Calculated properties

Compound & Space group & Case & Method & Remark & Result & observed \\
\hline
La3Fe2Au2 & C2/m & - & DFT (r2SCAN) & doubtful: a missing or small moment may come from starting with too little spin, or none & volume 23.8 Å³/atom & - \\
Ca2SnZn & P4/mmm & - & HSE12s & - & volume 27.3 Å³/atom & - \\
hexagonal B2Hf & - & +1.5% uniaxial strain along [11-20] & hybrid DFT (HSE06) & - & calculated band gap 0.00 eV & unstrained B2Hf (P6/mmm): band gap 0 eV (a metal, no gap) \\
KS & P-6m2 & - & hybrid DFT (HSE06) & - & calculated smallest direct gap 2.935 eV & - \\
Ag3Cl6Sc & R-3 & - & DFT (PBEsol) & - & shear modulus (Hill average) 9.82 GPa; Young's modulus (Hill average) 27.36 GPa; elastic constant C11 58.59 GPa; elastic constant C12 38.15 GPa; elastic constant C13 34.73 GPa; elastic constant C33 53.64 GPa & - \\
FeCu4S4 & I-42m & - & PET-OMat-S (machine-learned potential) & - & lowest optical phonon at the zone centre (negative if imaginary) 76.79 cm⁻¹ & - \\
InN & - & -2.4% uniaxial strain along [11-20], other dimensions held & DFT (PBEsol) & - & lowest optical phonon at the zone centre (negative if imaginary) 79.49 cm⁻¹ & - \\
ordered Hf0.25Zr0.25Ti0.5S2 & P3m1 & - & MACE-MPA-0+D3(BJ) (machine-learned potential) & - & lowest optical phonon at the zone centre (negative if imaginary) 18.41 cm⁻¹ & - \\
AuLa3S6 & P-1 & -2.4% biaxial strain in the (001) plane & PET-OMat-S (machine-learned potential) & - & volume 25.7 Å³/atom & - \\
AgZn5 & P4/mmm & - & DFT (r2SCAN) & - & density 8.186 g/cm³; mean distance to the nearest neighbour 2.711 Å; lattice constant a 2.759 Å; lattice constant c 11.58 Å; mean distance from the Zn site to its 12 nearest neighbours 2.738 Å & - \\
CuAlTe2 & R3m & +4.5% uniaxial strain along [1-100], other dimensions held & hybrid DFT (HSE06) & without LO-TO splitting & highest zone-center phonon frequency 371 cm-1 & - \\
ordered W0.5Mo0.5Te1.75Se0.25 & Pm & - & r2SCAN+rVV10 & doubtful: two programs disagree under rVV10 & hole mass (harmonic mean over directions) 1.431 m_e & - \\
Ag3CuNi2Sn2 & Amm2 & - & HSEsol & - & density of states within about 0.2 eV of the Fermi level 0.334 states/eV per atom & - \\
Al4As3In3P4 & R3m & - & optB88-vdW & - & volume 24.2 Å³/atom & - \\
Al6TaTi4W & C2/m & - & DFT (r2SCAN) & - & density of states within about 0.4 eV of the Fermi level 0.623 states/eV per atom; highest zone-centre vibration of the computed cell 345.1 cm⁻¹; energy of mixing from Ti2TaAl3 and Ti2WAl3 in the Cmmm structure 7.186 meV/atom & - \\
1T-Te2V & - & -3% biaxial strain in the (0001) plane & r2SCAN+D3(BJ) & - & volume 25.5 Å³/atom & unstrained Te2V (C2/m): volume 24.47 Å³/atom (diffraction) \\